Simulation summary

compound	space group	case	theory	volume [Å³ per atom]	experimental value
MnTe	Cmc2_1, #36	under uniaxial strain of +0.8% in the [100] direction	GGA-PBEsol	29	unstrained MnTe (P63/mmc): volume = 25.08 Å³/atom (diffraction)
cubic ZrAl3	-	-	r2SCAN meta-GGA	17	ZrAl3 (I4/mmm): volume = 17.34 Å³/atom (diffraction)
Ba2LaNbO6	R-3, #148	-	DFT-LDA	16	Ba2LaNbO6 (C2/m): volume = 16.10 Å³/atom (diffraction)
TaNb6Au	Pm-3, #200	-	optB88-vdW	18	-
Ta2Mo3VC3	P3m1, #156	-	HSE06 hybrid DFT	12	-
Sr2MgP2	Cmc2_1, #36	-	PET-MAD-S 1.6+D3(BJ) (machine-learned potential)	26	-
TaNbCo2Si2	P-4m2, #115	-	SevenNet-0 (machine-learned potential)	15	-
Co3Al2Si	P4/mmm, #123	-	GGA-PBEsol	11	-